Compound  Symmetry  Case  Functional  Remark  Result  observed
L12 MnPt3(311)  -  7.0 Å film  LDA  -  DOS near E_F (about ±0.2 eV) 1.063 states/eV per atom; spin polarization near E_F 15.14 %; maximum spin magnetic moment on a single atom 4.046 μ_B  -
NiPt3(11-20)  R-3m, no. 166  4.1 Å film  HSE03  -  work function φ 4.71 eV  -
AuAlS2  R-3m  (11-20) surface, 12.3 Å film  TASK  -  calculated minimum vertical band gap 3.104 eV  -
Be3Te4Zn  P-43m, no. 215  Au-on-Be substitution, 1 in 12  r²SCAN  -  a-axis length 5.806 Å; average bond length at the dopant site (4 nearest neighbors) 2.692 Å; relative variation of the volume per atom 1.607 %  -
UPtGa5  P4/mmm  Al substituting for Ga (12-fold site), 20% Al  LDA  not the ground state  DOS near E_F (about ±0.4 eV) 1.033 states/eV per atom; spin polarization near E_F 23.70 %; total spin moment per cell 0.584 μ_B; maximum spin magnetic moment on a single atom 0.572 μ_B  -
As2Au3CsRb2  R-3m, no. 166  neutral Cs-site vacancy, 32-atom cell, from the pure elements  HSE  doubtful: it includes the strain energy of another functional's geometry  formation energy E_f 2.11 eV  -
Hf5Te6Ti  P-62m, no. 189  -  GGA-PBEsol  -  DOS near E_F (about ±0.4 eV) 0.263 states/eV per atom; alloy formation enthalpy from the P-6m2 parent compounds TiTe and HfTe 5.903 meV/atom  -
Cd3Hg2S4Se(100)  I-4m2, no. 119  4.2 Å film  r²SCAN+D3(BJ)  -  conduction band minimum below the vacuum level 3.95 eV  -
GeNi14V  P4/mmm, no. 123  -  PBEsol+DMFT  -  largest long-lived d-shell local moment in the paramagnetic state 0.359 μ_B; largest instantaneous d-shell magnetic moment 1.903 μ_B  -
Co5In2Ni  I4/mmm, no. 139  -  GGA-PBEsol  -  net spin moment 0.87 μB/atom  -
rock-salt CZr  Fm-3m, no. 225  Co-on-Zr substitution, 1 in 16  PET-OMat-S (machine-learned potential)  -  substitutional energy 5.41 eV  -
LaRhSn2(100)  Cmcm, no. 63  6.8 Å film  r²SCAN  -  work function φ 3.67 eV  -
Fe2Ni2Pd(100)  P4/mbm, no. 127  13.5 Å film  GGA-PBEsol  -  mean NN distance 2.412 Å; vertical distance between the film's topmost and bottommost nuclei 12.14 Å; shortest nearest-neighbor distance 2.342 Å  -
wurtzite GaP  P6_3mc, no. 186  Li-on-Ga substitution, 1 in 18  BEEF-vdW  -  calculated widest DOS gap near the Fermi level E_F 1.403 eV; calculated energy separation between the highest filled and lowest empty states 0.000 eV  GaP (P63mc): band gap = 2.19 eV (nanostructure, film, 10 K, photoluminescence excitation)
CuMoO4-III  P-1  Cl substituting for O (next to 1 Cu and 2 Mo), 6.25% Cl  SOGGA  not the ground state; doubtful: the moment doesn't fit the electron count, so bands are partly filled on this k-mesh  calculated widest DOS gap near the Fermi level E_F 1.206 eV; calculated energy separation between the highest filled and lowest empty states 0.000 eV  -
LaPPd5  P4/mmm, no. 123  -  vdW-DF3-opt1  -  DOS near E_F (about ±0.4 eV) 0.371 states/eV per atom  -
Mg3Si2  -  (100) film, about 8 Å thick, with In for the outermost Mg  TM  -  DOS near E_F (about ±0.2 eV) 0.325 states/eV per atom  -
In7O12Pb  P1, no. 1  middle pair  GGA-PBEsol  doubtful: the reference from which the result counts may be unsound  pair interaction energy E_int (negative values indicate attraction) -0.179 eV  -
CHfN2Ti2  P-3m1, no. 164  -  r²SCAN+SOC  -  heat of formation -1.64 eV per atom  -
NiSiTh(110)  I4_1md, no. 109  10.0 Å film  r²SCAN  -  mean NN distance 2.498 Å; vertical distance between the film's topmost and bottommost nuclei 8.492 Å; shortest nearest-neighbor distance 2.256 Å  -
Cs2H2Pd  Pnnm, no. 58  Pt-on-Pd substitution, 1 in 6  SevenNet-0+D3(BJ) (machine-learned potential)  -  substitutional energy -0.04 eV  -
Ca2CdI6  P-31m  sheet, 2 layers  rVV10  -  energy of cleavage 0.25 J m⁻²  -
CuN2P  I-42d, no. 122  Mo-on-P substitution, 25% Mo  PBEsol+DMFT  -  largest long-lived d-shell local moment in the paramagnetic state 0.764 μ_B; largest instantaneous d-shell magnetic moment 1.796 μ_B  -
AlGeIr2Mn2Ti2  P-4m2, no. 115  -  PBEsol+DMFT  -  largest long-lived d-shell local moment in the paramagnetic state 0.640 μ_B; largest instantaneous d-shell magnetic moment 1.939 μ_B  -